Computed values

Crystal & Space group & System & Method & Remark & Result & experiment \\
\hline
Cu2O(SO4) & C2/m & - & rev-vdW-DF2 & - & formation energy from the elements -1.0 eV atom⁻¹ & formation enthalpy -927.6 kJ/mol, or -1.202 eV/atom (298 K) \\
Co2SiO4 & Pnma & - & PBEsol & - & spin magnetic moment of Co 2.39 Bohr magnetons & ordered moment 3.87 μB (single crystal, for Co, Co1 site (4a), neutron diffraction) \\
Rh2Si & Pnma & - & vdW-DF3-opt2 & - & net magnetization 0.0 μB per atom & - \\
γ-cesium lead iodide & Pnma, #62 & - & B3LYP & - & calculated energy band gap 2.9 eV & - \\
chalcopyrite manganese germanium diphosphide & - & - & r2SCANh & - & calculated energy band gap 1.9 eV & - \\
tetragonal FeTe & P4/nmm & - & r²SCAN & - & cohesive energy E_coh 3.60 eV atom⁻¹ & cohesive energy 650 kJ/mol (heats of formation) \\
α-gadolinium & - & - & RPBE & - & volume per atom 35 Å³ per atom & volume 33.10 Å³/atom (diffraction) \\
Dy4GaSbS9 & Aea2, #41 & on the r2SCAN structure & r2SCAN with independent particles and HSE06's gap, where absorption reaches 1 per μm & 4f levels left out & calculated optical band gap energy 3.20 eV & band gap 2.58 eV (orthorhombic) \\
hetaerolite (zinc manganite) & - & - & PBEsol & the highest polar mode's & zone-center TO phonon frequency 599 1/cm & - \\
La4FeSb2Se10 & Pbcm & on the r2SCAN+rVV10 structure & r2SCANh & - & calculated energy band gap 1.4 eV & - \\
YNiAl2 & Cmcm & - & PBE+D3 & - & volume per atom 17 Å³ per atom & - \\
scheelite-type SrMoO4 & I41/a & - & rev-vdW-DF2 & - & volume per atom 15 Å³ per atom & volume 14.64 Å³/atom (298 K, diffraction) \\
rubidium hexafluorozirconate & P-3m1, #164 & - & r2SCAN+rVV10 & the highest of several in any direction & Γ-point LO phonon wavenumber 589 1/cm & - \\
Heusler Ru2TiSn & Fm-3m & - & vdW-DF3-opt2 & - & formation energy from the elements -0.6 eV atom⁻¹ & - \\
scheelite-type BaWO4 & I41/a & - & LAK & - & modulus of elasticity in shear (isotropic) 27.9 GPa; E_iso 73.7 GPa; isotropic Poisson ratio ν 0.318; elastic stiffness c11 104 GPa; elastic stiffness c12 60.6 GPa; elastic stiffness c13 48.2 GPa & - \\
Ba2TbNbO6 & I4/m, #87 & - & HSEsol & of the electrons alone, at long wavelengths & RI 2.07; birefringence Δn 0.0150 & - \\
BIBO (bismuth triborate) & - & - & r2SCAN+rVV10, corrected for spin-orbit coupling & - & calculated energy band gap 3.9 eV & band gap 4.55 eV (single crystal) \\
double perovskite Sr2InNbO6 & P2_1/c, #14 & - & PBE+D3 & - & volume per atom 14 Å³ per atom & volume 13.35 Å³/atom (diffraction) \\
AlB2-type magnesium diboride & - & - & PBE & - & modulus of elasticity in shear (isotropic) 118 GPa; E_iso 280 GPa; isotropic Poisson ratio ν 0.184; elastic stiffness c11 423 GPa; elastic stiffness c12 59.8 GPa; elastic stiffness c13 35.1 GPa & shear modulus 115.6 GPa (polycrystal, 295 K, resonant ultrasound spectroscopy), Young's modulus 272.5 GPa (ceramic, resonant ultrasound spectroscopy), Poisson's ratio 0.183 (ceramic, resonant ultrasound spectroscopy) \\
Ag2MoO4 & Fd-3m & - & RPBE & - & NAC-corrected ω_max at Γ 829 1/cm & - \\
AgI & F-43m & - & revPBE+D3 & - & electronic part of the relative permittivity (εel) 5.17 & electronic permittivity 4.9 (zincblende) \\
Pb4(BO3)2(SO4) & P2_1/c, #14 & - & r2SCAN0 & - & calculated minimum direct energy gap 5.41 eV & band gap 4.03 eV (monoclinic) \\
rhombohedral lithium niobate & R3c, #161 & - & vdW-DF2 & - & volume per atom 11 Å³ per atom & volume 10.55 Å³/atom (diffraction) \\
cubic cesium hexabromostannate & - & - & MS2 & - & formation energy from the elements -1.3 eV atom⁻¹ & - \\
orpiment (arsenic trisulfide) & P2_1/c, #14 & - & PET-OMATPES (a learned potential that was trained on r2SCAN), at its own relaxed structure and not DFT's & - & formation energy from the elements -0.2 eV atom⁻¹ & formation enthalpy -85.8 kJ/mol (α, orpiment, 298.15 K) \\
B-type samarium oxide & - & - & r2SCANh & 4f levels left out & calculated minimum direct energy gap 5.23 eV & Sm2O3 (B-form, C2/m): optical gap 5.04 eV (film, 298 K, UV absorption edge) \\
B27 titanium monosilicide & - & - & SCAN & - & lattice parameter a 6.506 Å; unit-cell edge length b 3.614 Å; c-axis length 4.993 Å & a = 6.55, b = 3.64, c = 4.99 Å (published cell of synthetic TiSi, on the paper's own axes) \\
cesium manganese bromide & P6_3/mmc, #194 & - & AM05 & - & formation energy from the elements -1.2 eV atom⁻¹ & - \\
MnPS3 & C2/m & - & r2SCAN0 & in its own antiferromagnetic order & net magnetization 0.0 μB per atom & - \\
La3Si2 & P4/mbm, #127 & - & HSE06 & - & formation energy from the elements -0.7 eV atom⁻¹ & - \\
Ti3AlC2 & P63/mmc & - & MS2 & - & volume per atom 13 Å³ per atom & - \\
aragonite-type lead carbonate & - & - & rev-vdW-DF2 & - & lattice parameter a 6.103 Å; unit-cell edge length b 5.210 Å; c-axis length 8.532 Å & a = 6.141, b = 5.179, c = 8.492 Å (diffraction, on the paper's own axes) \\